Simulation summary

SnMgS$_3$ [Pnma] by mBJ -> calculated E$_{gap}$ 1.1 eV
AlPdZr [P6$_3$/mmc], same cell size and shape as ZrNiAl by PBEsol+DMFT -> calculated E$_{gap}$ 0.0 eV
Sn$_2$ZrSe$_6$ [R$\bar{3}$], same cell size and shape as TiSn$_2$Se$_6$ by HSE06+D3(BJ) (remark: doubtful) -> calculated E$_{gap}$ 0.6 eV
CoMoSi [P$\bar{6}$2m], same cell size and shape as TiCoSi by HSE06 -> calculated E$_{gap}$ 0.0 eV
GaPtHfLi [F$\bar{4}$3m] by HSE06 -> calculated E$_{gap}$ 1.8 eV
TiGeO$_4$ [Pmc2$_1$] by evGW0@PBEsol -> calculated E$_{gap}$ 5.9 eV
TiZrHfBa$_3$O$_9$ [P3m1] by HSE06 -> calculated E$_{gap}$ 4.1 eV
CuBC4N4 [P-43m], -0.8% biaxial strain in the (001) plane by HSE06 -> calculated E$_{gap}$ 4.8 eV
Ni$_6$GeSi$_2$ [P$\bar{6}$] by r²SCAN -> calculated E$_{gap}$ 0.0 eV
In$_2$CdSiO$_6$ [R$\bar{3}$] by PBEsol -> calculated E$_{gap}$ 1.1 eV
Zn$_2$MgS$_3$ [Pmn2$_1$] by HLE17 -> calculated E$_{gap}$ 3.6 eV
GeAsSe [Pnna] by HSE06+D3(BJ) -> calculated E$_{gap}$ 2.3 eV
Mg$_3$Cs$_2$SiAs$_4$ [C222] by HSE06 -> calculated E$_{gap}$ 1.8 eV
AlCoSi [P2$_1$/m], 9 GPa by HSE06 -> calculated E$_{gap}$ 0.0 eV
InCo$_2$Zn [P4/mmm] by HSE06 -> calculated E$_{gap}$ 0.0 eV
Sn$_2$Ge$_3$S$_2$Se$_3$ [R3m], ε_[0001] = -1.5%, uniaxial by HSE06 -> calculated E$_{gap}$ 0.3 eV
glaserite-type V$_2$LuK$_3$O$_8$ by LDA -> calculated E$_{gap}$ 3.3 eV
TaNb4 [R-3m] by HSE06 -> calculated E$_{gap}$ 0.0 eV
CrRu2In [R-3m] by HSE06 (remark: not the ground state) -> calculated E$_{gap}$ 0.0 eV
Ag$_5$Ge [C2/m] by BLYP -> calculated E$_{gap}$ 0.0 eV
PtWZr$_6$ [I4/mmm], -2.4% axial strain along [110] at fixed cross-section by HSE06 -> calculated E$_{gap}$ 0.0 eV
MoHfTi$_2$C$_4$ [P2/m], same cell size and shape as Ti$_2$WMoC$_4$ by r²SCAN -> calculated E$_{gap}$ 0.0 eV
MgGaZn$_2$Li [I$\bar{4}$m2] by HSE06 -> calculated E$_{gap}$ 0.0 eV
PbSrO$_3$ [R$\bar{3}$] by HSE06 -> calculated E$_{gap}$ 2.9 eV; vs measured: PbSrO3 (Pnma): band gap = 1.76 eV (optical)